First-principles data

Compound  Symmetry  Case  Theory  Remark  Result  expt.
Rb2CoI4  P21/m  neutral Rb vacancy (11-fold site), 28-atom cell  DFT-r2SCAN  -  total spin magnetic moment of the cell 13 Bohr magnetons; largest single-site spin moment (m_max) 2.550 Bohr magnetons  -
YNb2Al4  I4/mmm  neutral Nb-on-Al antisite, 28-atom cell  DFT-PBEsol  doubtful: the average over energy may be far from the value at the Fermi level itself, and can even change the other way  mean density of states in a window of roughly ±0.4 eV centred on EF 0.622 states/eV per atom  -
tetragonal Rh2YAs2(100)  P4/nmm  8.3 Å thick  DFT-HSE06  -  electron work function 4.22 eV  -
monoclinic NbTa10  C2/m  -  DFT-r2SCAN  -  unit cell dimension a 16.78 Å; unit-cell edge length b 3.313 Å; lattice constant c 7.405 Å; crystal density 15.91 g/cc; mean nearest-neighbour distance 2.853 Å; lattice angle β of the conventional cell 105.2 deg  -
tetragonal Ga2ZnCuLa(100)  I-4m2  4.3 Å thick  DFT-HSE06  -  mean density of states in a window of roughly ±0.2 eV centred on EF 0.714 states/eV per atom  -
tetragonal Zn4Pd3Ir  P4/mmm  -  SOGGA  -  mean density of states in a window of roughly ±0.4 eV centred on EF 0.292 states/eV per atom  -
Ba3OsRu2Rh3P6  F222  -  DFT-HSE06  -  formation energy per atom -1.13 eV atom⁻¹  -
L12 AlNi3  -  -  MS-PBEl  -  mean density of states in a window of roughly ±0.4 eV centred on EF 0.562 states/eV per atom; spin polarization near the Fermi level -46.96 %; largest single-site spin moment (m_max) 0.350 Bohr magnetons  ordered moment = 0.075 μB (cubic Cu3Au type (L1_2), for Ni, magnetisation)